r2SCAN run on hauerite (MnS₂) (Pa3̄) finished: mean atomic volume = 18.5 Å3/atom; vs lab value: volume 18.76 Å³/atom (diffraction)
r²SCAN+U run on cubic F6 Fe1 Rb2 Tl1 (Fm3̄m) finished: mean atomic volume = 18.8 Å3/atom
r2SCAN run on tetragonal Fe1 Ni2 Zn1 (I4/mmm) finished: mean atomic volume = 11.4 Å3/atom
HSE06 run on CaTaO2N (P-1) finished: mean atomic volume = 13.2 Å3/atom